Computed values

Q: What does r²SCAN+rVV10 give for BSF (space group R3m)?
A: The mean atomic volume is 13.5 A^3/atom.

Task: estimate the DFT-PBEsol result for RbAlC2O6 (space group R-3).
Answer: mean atomic volume 12.1 A^3/atom

Task: estimate the DFT (LDA) result for Ba2AlNbO6 (space group Fm-3m).
Answer: mean atomic volume 12.2 A^3/atom

Q: What does HISS give for ZrIr2In (space group Pmmm)?
A: The mean atomic volume is 16.9 A^3/atom.

Q: What does DFT-r2SCAN give for SrHOI (space group P63mc) (external pressure of 1.5 GPa)?
A: The mean atomic volume is 21.9 A^3/atom.

Q: What does DFT-HSE06 give for BaSrPdAg (space group Amm2) (-1% biaxial strain in the (001) plane)?
A: The mean atomic volume is 31.8 A^3/atom.

Task: estimate the DFT-HSE06 result for Ga3Al2Bi5 (space group I-4m2).
Answer: mean atomic volume 32.1 A^3/atom

Experiment gives AgGaSe2 (I-42d) a volume of 24.26 Å³/atom (diffraction).
Q: What does HISS give for AgGaSe2 (space group P-4m2)?
A: The mean atomic volume is 24.7 A^3/atom.

Q: What does DFT-r2SCAN give for cubic MgO2 (+3% uniaxial strain parallel to [001])?
A: The mean atomic volume is 9.6 A^3/atom.

Task: estimate the optB86b-vdW result for Pd6Ag2B (space group Fm-3m).
Answer: mean atomic volume 14.7 A^3/atom

Task: estimate the r²SCAN0 result for GeSi3 (space group C2/m).
Answer: mean atomic volume 20.5 A^3/atom

Measurements on NiS (R3m) find a volume of 13.96 Å³/atom (diffraction).
Q: What does r²SCAN+rVV10 give for NiS (space group R-3m)?
A: The mean atomic volume is 15.7 A^3/atom.

Q: What does MACE-MPA-0 (machine-learned potential) give for Mg2Sc2Co (space group I4/mmm)?
A: The mean atomic volume is 20.2 A^3/atom.

Experimentally, unstrained AlN (P63mc) has a volume of 10.43 Å³/atom (diffraction).
Q: What does PBEsol+D3(BJ) give for wurtzite AlN (space group P63mc) (+0.5% uniaxial strain along [0001])?
A: The mean atomic volume is 10.4 A^3/atom.

Task: estimate the r²SCAN+D3(BJ) result for berndtite (SnS2) (space group P-3m1) (+2.4% uniaxial strain parallel to [11-20]).
Answer: mean atomic volume 23.2 A^3/atom

Q: What does DFT-PBEsol give for TiVMo2O6 (space group R3) (+1.2% (0001) biaxial strain) (remark: doubtful: it relaxed to a cell whose proportions differ from the given one's by over 8%)?
A: The mean atomic volume is 10.3 A^3/atom.

Task: estimate the vdW-DF3-opt2 result for Ca2ScNbO6 (space group R-3).
Answer: mean atomic volume 12.4 A^3/atom

Q: What does GFN1-xTB (tight binding) give for ZrMoS4 (space group Pm) (+3% (001) biaxial strain) (remark: doubtful: it relaxed to a cell whose proportions differ from the given one's by over 8%)?
A: The mean atomic volume is 20.3 A^3/atom.

Q: What does OFR2 give for HfZrO2 (space group P321)?
A: The mean atomic volume is 12.4 A^3/atom.

Q: What does r²SCAN+rVV10 give for Ga4PAs2Bi (space group Amm2)?
A: The mean atomic volume is 24.0 A^3/atom.

Task: estimate the optB88-vdW result for Ba4P2O (space group Cmce) (-1% (001) biaxial strain).
Answer: mean atomic volume 31.7 A^3/atom

Task: estimate the r²SCAN+SOC result for Ba2Zn2AsSbF2 (space group P4mm).
Answer: mean atomic volume 22.8 A^3/atom

Task: estimate the LAK result for V3CuN (space group Pm-3m).
Answer: mean atomic volume 12.1 A^3/atom

Task: estimate the HSE03+SOC result for HfCuPd3Zn (space group R3m).
Answer: mean atomic volume 15.8 A^3/atom